First-principles data

DFT (PBEsol) predicts that α2-AlTi<sub>3</sub> (+1% uniaxial strain along [0001]) has a ΔE vs. the undeformed cell of 0.661 meV/atom and a σ (uniaxial, tension positive) of 1.919 GPa.

DFT (PBEsol) predicts that monoclinic Al<sub>4</sub>PAs<sub>3</sub> [Pc, No. 7] has a V/N of 22.3 Å³ per atom.

HSE06@PBE gives KLaHfPbO6 [F-43m] (remark: doubtful) a calculated minimum vertical band gap of 5.180 eV.

rigid-ion Morse (force field) predicts that tetragonal Zn<sub>4</sub>GeSiO<sub>8</sub> [I-4, No. 82] has a second-order elastic constant C<sub>44</sub> of 69.07 GPa, a Poisson's ratio (Voigt–Reuss–Hill average) of 0.363, a longitudinal sound velocity v<sub>l</sub> (polycrystalline) of 6.218 km/s, a polycrystalline transverse sound velocity of 2.884 km/s and a Θ<sub>D</sub> (elastic) of 425.9 K.

RPBE gives an ultrathin sheet of Sn<sub>3</sub>VS<sub>8</sub> (remark: doubtful: a missing or small moment may come from starting with too little spin, or none) a density of states within about 0.2 eV of the Fermi energy of 0.505 states/eV per atom.

rev-vdW-DF2 gives tetragonal LiCl [I4/mmm, No. 139] a lowest optical phonon frequency at Γ (imaginary shown as negative) of 103.0 1/cm.

WC predicts that sederholmite (NiSe) (at 7.5 GPa) has a density of states within about 0.2 eV of the Fermi energy of 0.607 states/eV per atom and an average v<sub>F</sub> of 4.283 10⁵ m/s.

DFT-LDA gives CeYCo4Si4 [C2/m] (+1% biaxial strain in the (001) plane) a V/N of 14.3 Å³ per atom.

PET-OMat-S (machine-learned potential) gives tetragonal CuCoLa<sub>2</sub>Sb<sub>4</sub> [P-4m2, No. 115] a shear modulus (VRH average) of 26.16 GPa, an E<sub>Hill</sub> of 69.17 GPa, a second-order elastic constant C<sub>11</sub> of 111.4 GPa, a second-order elastic constant C<sub>12</sub> of 40.89 GPa, a second-order elastic constant C<sub>13</sub> of 51.61 GPa and a second-order elastic constant C<sub>33</sub> of 77.86 GPa.

PET-OMat-S (machine-learned potential) gives tetragonal Hf<sub>2</sub>AgSb<sub>3</sub> [P-4m2, No. 115] a bulk modulus K of 87 GPa.

DFT-LDA predicts that TaMo3S8 [P-6m2] (remark: doubtful: it includes the strain energy of another functional's geometry) has a formation energy from the elements of -1.11 eV per atom.

r2SCAN meta-GGA predicts that an ultrathin sheet of FeS has a density of states within about 0.2 eV of the Fermi energy of 0.451 states/eV per atom.

DFT (PBEsol) predicts that SrPbZr2O6 [Pmm2] (+1% uniaxial strain along [010]) has a V/N of 14.4 Å³ per atom.

WC gives an ultrathin sheet of TiHfSe<sub>2</sub>Te<sub>2</sub> (remark: doubtful: it includes the strain energy of another functional's geometry) a formation energy from the elements of -0.96 eV per atom.

rev-vdW-DF2 predicts that rhombohedral CdCl<sub>2</sub> [R-3m, No. 166] (+4.5% shear strain between [1-100] and [0001]) has a calculated minimum vertical band gap of 3.440 eV. Measurements on unstrained CdCl2 (R-3m) find a band gap of 6.4 eV (single crystal, near-normal-incidence reflectance).

PBE+D3(BJ) gives ZrTiSn2Te8 [P2/m] a shortest center-to-vertex distance in the Ti coordination polyhedron of 2.745 Å and a distance from Ti to its farthest first-shell neighbor of 2.779 Å.

DFT (PBEsol) predicts that tetragonal Nb<sub>2</sub>KRbO<sub>6</sub> [P4/mmm, No. 123] (-0.8% uniaxial strain along [001]) has a ΔE vs. the undeformed cell of 1.029 meV/atom and a σ (uniaxial, tension positive) of -3.160 GPa.

r2SCAN meta-GGA gives Ta3Nb3Si4 [Amm2] (-1.6% biaxial strain in the (001) plane) a V/N of 15.5 Å³ per atom.

r2SCAN+rVV10 predicts that orthorhombic Ti<sub>3</sub>TaSi<sub>2</sub>Ge<sub>2</sub> [Pmmm, No. 47] (+4.5% uniaxial strain along [010]) has a density of states within about 0.2 eV of the Fermi energy of 0.531 states/eV per atom.

PET-OMAD-S (machine-learned potential) gives delta-Ga<sub>3</sub>Ni<sub>5</sub> (+2% uniaxial strain along [001]) a ΔE vs. the undeformed cell of 2.066 meV/atom and a σ (uniaxial, tension positive) of 3.063 GPa.

MACE-MPA-0 (machine-learned potential) predicts that monoclinic Al<sub>3</sub>Ga<sub>2</sub>ScN<sub>6</sub> [Cm, No. 8] has a lowest optical phonon frequency at Γ (imaginary shown as negative) of 166.7 1/cm.

HSE06@PBE gives cubic RbH [Fm-3m, No. 225] (on the lattice of KH) a calculated minimum vertical band gap of 3.680 eV.

DFT (PBE) predicts that orthorhombic Zn<sub>2</sub>MgO<sub>3</sub> [Cmc2<sub>1</sub>, No. 36] (Cmc21 order with 44% unlike pairs) has a density of 4.561 g/cm³, a mean NN distance of 1.993 Å, an a of 3.299 Å, a unit-cell parameter b of 17.04 Å and a lattice parameter c of 5.258 Å.

DFT-LDA predicts that Ti3HfCN3 [Amm2] (remark: doubtful: it includes the strain energy of another functional's geometry) has a formation energy from the elements of -1.85 eV per atom.